Relaxed structures from a DFT study of Mo on Cd's site in CdS (F-43m)

They can include metastable forms and reference structures, such as a clean host or a free molecule. Learned potentials proposed many of the starting structures, and made any amorphous part.

A periodic cell (Cd26MoS27, charge +1, net moment 3 μB), relaxed in DD-RSH-CAM:
54
Lattice="-8.8163 0 8.8163 0 8.8163 8.8163 -8.8163 8.8163 0" pbc="T T T"
Cd -5.877 5.892 0.036
Cd -2.943 0.034 2.947
Cd -5.874 2.945 2.941
Cd -8.783 5.891 2.94
Cd -5.825 8.757 2.992
Cd -8.814 11.755 2.955
S -4.407 4.407 4.409
S -7.344 7.333 4.436
S -10.278 10.283 4.413
Cd -2.994 8.767 5.821
Cd -5.872 0.032 5.87
Cd -2.941 2.95 5.877
Cd -5.89 5.85 5.897
Cd -11.75 5.89 5.884
Cd -0.025 5.895 5.881
Cd -8.814 8.825 5.892
Cd -5.884 11.761 5.887
S -10.285 7.347 7.347
S -4.425 7.338 7.348
S -7.345 10.287 7.349
S -7.371 4.365 7.37
S -13.224 10.281 7.352
S -10.278 13.226 7.352
Mo -8.82 0.076 8.816
Cd -8.817 5.896 8.815
Cd -2.936 5.894 8.787
Cd -11.745 8.824 8.816
Cd -5.888 8.825 8.815
Cd -14.684 11.751 8.817
Cd -8.816 11.751 8.816
Cd -2.954 11.757 8.813
S -10.169 16.284 10.182
S -10.259 4.367 10.264
S -13.197 7.334 10.29
S -7.345 7.346 10.285
S -16.17 10.14 10.28
S -10.286 10.287 10.284
S -4.405 10.28 10.281
S -13.215 13.237 10.278
S -7.349 13.22 10.285
Cd -11.735 5.851 11.743
Cd -5.883 5.89 11.747
Cd -8.818 8.825 11.738
Cd -11.75 11.761 11.744
S -10.281 7.338 13.208
S -13.228 10.302 13.221
S -7.354 10.28 13.225
S -16.166 13.238 13.237
S -10.285 13.242 13.208
S -13.223 16.169 13.224
Cd -8.821 11.762 14.67
S -10.29 10.167 16.156
S -13.237 13.241 16.172
S -16.266 16.286 16.284
